Formula; Symmetry; Case; Method; Remark; Highest phonon wavenumber at q = 0 (without LO–TO splitting) [cm-1]; lab value
tetragonal Zn2SnSiAs4; I-42m, no. 121; at 1 GPa; DFT (PBEsol); without LO-TO splitting; 409; -
tetragonal TiW2Pt2Al3; P4mm, no. 99; -; DFT (PBEsol); without LO-TO splitting; 368; -
hexagonal RbCsSc2S4; P-6m2, no. 187; -; DFT (PBEsol); without LO-TO splitting; 359; -
orthorhombic Hf6CuAg5; Cmm2, no. 35; -; DFT (PBEsol); without LO-TO splitting; 173; -
monoclinic ordered Mo0.75W0.25O3; Cm, no. 8; +1.2% biaxial strain in the (001) plane; DFT (PBEsol); without LO-TO splitting; 1000; -
Sc3In3Ga2N8; P2/m; -; PET-OMat-S+D3(BJ) (machine-learned potential); without LO-TO splitting; 624; -
Hg2SbI2; P-1; -; r²SCAN+D3(BJ); without LO-TO splitting; 179; -
trigonal SrIr2O6; P-31m, no. 162; -; SevenNet-0 (machine-learned potential); without LO-TO splitting; 558; -
monoclinic HgZnSeS; Cc, no. 9; -1.2% uniaxial strain along [010]; DFT (PBEsol); without LO-TO splitting; 309; -
tetragonal ZrNi2Cu; P4/mmm, no. 123; -; DFT (PBEsol); without LO-TO splitting; 250; -
monoclinic Hg3ZnSeTe3; Pm, no. 6; -; MACE-MPA-0 (machine-learned potential); without LO-TO splitting; 158; -
tetragonal zinc germanium diphosphide (ZnGeP2); I-42d, no. 122; on the lattice of ZnGeAs2; DFT-LDA; without LO-TO splitting; 330; unstrained ZnGeP2 (I-42d): highest zone-centre phonon 399 cm⁻¹ (optical phonon spectroscopy)
orthorhombic BaCaCdSb2; Cmc21, no. 36; -; DFT (PBEsol); without LO-TO splitting; 215; -
rhombohedral Sn2AsS; R-3m, no. 166; -2.4% uniaxial strain along [11-20]; r2SCAN meta-GGA; without LO-TO splitting; 164; -
trigonal Sn2PtS3Se3; P3m1, no. 156; +2.4% uniaxial strain along [0001], other dimensions held; rVV10; without LO-TO splitting; 301; -
monoclinic Cs2BaCd2Se4; C2/m, no. 12; -; r2SCAN meta-GGA; without LO-TO splitting; 194; -
rhombohedral Mg3Zn4S7; R3m, no. 160; -; r2SCAN meta-GGA; without LO-TO splitting; 425; -
orthorhombic Lu3GeSe2; Immm, no. 71; -; DFT (PBEsol); without LO-TO splitting; 211; -
rhombohedral Sn4PbSi3; R3m, no. 160; on the lattice of Sn4GeSi3; r2SCAN meta-GGA; without LO-TO splitting; 473; -
rhombohedral Pb3Sn2SeTe4; R-3m, no. 166; +1.6% biaxial strain in the (11-20) plane, other dimensions held; r2SCAN meta-GGA; without LO-TO splitting; 131; -
tetragonal TiAl2Si; I4/mmm, no. 139; -; DFT-LDA; without LO-TO splitting; 394; -
orthorhombic V5Pd; Cmmm, no. 65; -0.75% uniaxial strain along [001]; DFT (PBEsol); without LO-TO splitting; 292; -
cubic W2Rh; Fd-3m, no. 227; -; HSE06 hybrid DFT; without LO-TO splitting; 226; -
rhombohedral Ga5N2As2Sb; R3m, no. 160; -1% biaxial strain in the (0001) plane; SevenNet-0 (machine-learned potential); without LO-TO splitting; 476; -